DFT results

When SbTaTi (I4/mmm, tetragonal) (strained +5.4% in shear between [001] and [110]) is calculated with HSE06, the lowest optical phonon frequency at Γ (imaginary shown as negative) is 96.91 cm-1.
We ran r2SCAN on Mg2CdHgS2Se2 (Pmm2) (-1.5% biaxial strain in the (010) plane) and found that its static k value is 9.8.
When GeSi5Sn4 (I-4m2, tetragonal) (at a pressure of 4 GPa) is calculated with LDA (remark: without LO-TO splitting), the maximum zone-center phonon frequency (no LO-TO splitting) is 392 cm-1.
When rock-salt BaTe (Fm-3m) (+0.75% biaxial strain in the (001) plane) is calculated with PET-MAD-S 1.6+D3(BJ) (machine-learned potential), the strain energy per atom is 1.335 meV/atom and the average of the two in-plane principal stresses (tension taken as positive) is 0.623 GPa.
When MgS5Sn4 (R-3m, rhombohedral) is calculated with MACE-MPA-0 (machine-learned potential), the atomic volume is 23.8 Å³/atom.
We ran HSEsol on Mo3Nb2 (R-3m, rhombohedral) (at a pressure of 6 GPa) and found that its atomic volume is 15.6 Å³/atom.
We ran r²SCAN+rVV10 on WRe2O8 (P-3m1) (remark: doubtful) and found that its mean distance d_avg of the 4 nearest atoms from the Re site is 1.776 Å.
When B1 CdO (-1.6% uniaxial deformation along [001]) is calculated with PET-OMat-S (machine-learned potential), the lowest optical phonon frequency at Γ (imaginary shown as negative) is 214.8 cm-1.
We ran MACE-MPA-0 (machine-learned potential) on K2TaRuO6 (Fm-3m) and found that its atomic volume is 12.7 Å³/atom.
We ran PET-OMat-S (machine-learned potential) on F6SnTa (Fm-3m, cubic) (same cell size and shape as FeTaF6) and found that its lowest optical phonon frequency at Γ (imaginary shown as negative) is -168.9 cm-1.
We ran MS2 on SrAuCuSi2 (I-4m2) (+1.6% uniaxial strain along [001], other dimensions held) and found that its mean density of states in a window of roughly ±0.2 eV centred on EF is 0.305 states/eV per atom.
When HfNYZr2 (P4/mmm, tetragonal) is calculated with mBEEF, the mean density of states in a window of roughly ±0.2 eV centred on EF is 0.945 states/eV per atom.
When hcp Cd is calculated with MACE-MPA-0 (machine-learned potential) (remark: without LO-TO splitting), the maximum zone-center phonon frequency (no LO-TO splitting) is 85 cm-1.
We ran SevenNet-0 (machine-learned potential) on CrRuTa2 (P4/mmm, tetragonal) (remark: without LO-TO splitting) and found that its maximum zone-center phonon frequency (no LO-TO splitting) is 186 cm-1.
We ran PBEsol on MoTaW4 (P-3m1, trigonal) and found that its lowest optical phonon frequency at Γ (imaginary shown as negative) is 152.1 cm-1, its ρab (phonon-limited, 300 K) is 4.058 μΩ·cm, its c-axis electron-phonon resistivity at room temperature is 4.377 μΩ·cm, its e-ph coupling constant is 0.208 and its conduction-electron mean free path at room temperature is 23.09 nm.
When Co2Ir3Ti3 (P-62m, hexagonal) is calculated with HISS, the computed energy band gap is 0.00 eV.
When HfTi2GeO8 (Cmmm) is calculated with r2SCAN, the atomic volume is 10.7 Å³/atom.
When Ni7Hg (Fm-3m) is calculated with PBEsol+SOC, the computed energy band gap is 0.00 eV.
We ran PBEsol on Li3NbS3Te (R3m, rhombohedral) (+2% equibiaxial strain in (0001)) and found that its atomic volume is 29.0 Å³/atom.
When BaSrSn2N4 (I-4) is calculated with r2SCAN, the average high-frequency dielectric constant is 6.058 and the directionally averaged long-wavelength refractive index is 2.461.
Experimentally, CSi (R3m) has a volume of 10.36 Å³/atom (diffraction). When CSi (I2_12_12_1, orthorhombic) is calculated with LDA, the atomic volume is 10.6 Å³/atom.
When K2Ba2BiSb (P-4m2) is calculated with HSE06 (remark: without LO-TO splitting), the maximum zone-center phonon frequency (no LO-TO splitting) is 128 cm-1.
When Ga2AlB2N5 (Imm2) (at 6 GPa) is calculated with r²SCAN+rVV10 (remark: without LO-TO splitting), the maximum zone-center phonon frequency (no LO-TO splitting) is 1034 cm-1.
We ran HSE06 on AuLa2 (Fm-3m, cubic) and found that its mean density of states in a window of roughly ±0.2 eV centred on EF is 1.214 states/eV per atom.